Experiment gives NbGa3 (I4/mmm) a volume of 15.69 Å³/atom (diffraction).
Q: What does PET-MAD-S 1.6 (machine-learned potential) give for D022 NbGa$_{3}$?
A: The V/N is 15.7 Å3/atom.

Q: What does GGA-PBEsol give for GeSiN$_{2}$O (P2$_{1}$, monoclinic) ((001) in-plane biaxial strain of +1.2%)?
A: The V/N is 13.1 Å3/atom.

Q: What does r²SCAN give for MgAg$_{2}$In (Fm$\bar{3}$m, cubic)?
A: The V/N is 18.7 Å3/atom.

Q: What does GGA-PBE give for Co2SiGe (Pmc21)?
A: The V/N is 12.4 Å3/atom.

Task: estimate the GGA-PBE result for SrPdO2 (P4/mmm).
Answer: V/N 14.6 Å3/atom

As measured, unstrained SiO2 (C2221) has a volume of 15.08 Å³/atom (diffraction).
Task: estimate the MACE-MPA-0 (machine-learned potential) result for orthorhombic tridymite (silica) (C222$_{1}$, orthorhombic) (+2% axial strain in the [001] direction).
Answer: V/N 16.1 Å3/atom

Task: estimate the PBE+D3(BJ) result for SbTe (P$\bar{3}$m1, trigonal).
Answer: V/N 31.1 Å3/atom

Q: What does GGA-PBE give for HfZr$_{2}$TiSe$_{8}$ (I$\bar{4}$2m, tetragonal)?
A: The V/N is 23.9 Å3/atom.

Task: estimate the optB88-vdW result for Zn3S2Te (P3m1).
Answer: V/N 22.8 Å3/atom

Task: estimate the SevenNet-0 (machine-learned potential) result for Nb4C3Si (P63/mmc) (-2% uniaxial strain along [0001]).
Answer: V/N 12.7 Å3/atom

Task: estimate the GGA-PBEsol result for MnFePtNi (Pmmm, orthorhombic) (+1.5% axial strain in the [001] direction).
Answer: V/N 12.3 Å3/atom

Q: What does Tersoff (force field) give for ordered Ge$_{0.2}$Si$_{0.8}$ (R3m, rhombohedral) (+1% axial strain in the [0001] direction)?
A: The V/N is 20.6 Å3/atom.

Task: estimate the MACE-MPA-0 (machine-learned potential) result for Ba$_{2}$TiSnO$_{6}$ (P4mm, tetragonal).
Answer: V/N 14.0 Å3/atom

Task: estimate the DFT-LDA result for In$_{2}$GaP$_{3}$ (Cm, monoclinic) ((001) in-plane biaxial strain of -0.5%).
Answer: V/N 22.8 Å3/atom

Task: estimate the PBE+D3(BJ) result for ScGaSe2Te (R3m).
Answer: V/N 23.8 Å3/atom

Measurements on Pd (Fm-3m) find a volume of 14.75 Å³/atom (diffraction).
Task: estimate the GFN1-xTB (tight binding) result for Pd (Fm-3m).
Answer: V/N 15.8 Å3/atom

Q: What does PET-MAD-S 1.6 (machine-learned potential) give for LuPtSn (P-62m)?
A: The V/N is 20.7 Å3/atom.

Task: estimate the PET-OMat-S (machine-learned potential) result for CuTiN2 (P63/mmc).
Answer: V/N 9.8 Å3/atom

Task: estimate the r²SCAN result for β-cobalt aluminide ((110) in-plane biaxial strain of +1%).
Answer: V/N 11.4 Å3/atom

Task: estimate the PET-OMAD-S (machine-learned potential) result for Li$_{6}$MgCl$_{8}$ (Fm$\bar{3}$m, cubic).
Answer: V/N 17.6 Å3/atom

Task: estimate the GGA-PBEsol result for VNbO$_{4}$ (Cmmm, orthorhombic).
Answer: V/N 10.8 Å3/atom

Task: estimate the EAM (force field) result for Fe$_{5}$Co$_{3}$ (Im$\bar{3}$m, cubic) ((111) in-plane biaxial strain of -3%).
Answer: V/N 11.0 Å3/atom

Task: estimate the r²SCAN result for ordered Pt$_{2}$Ge$_{0.25}$Si$_{0.75}$ (Imm2, orthorhombic) (at p = 4 GPa).
Answer: V/N 15.1 Å3/atom

Q: What does GGA-PBEsol give for In2ScAlO6 (P4/mmm)?
A: The V/N is 11.4 Å3/atom.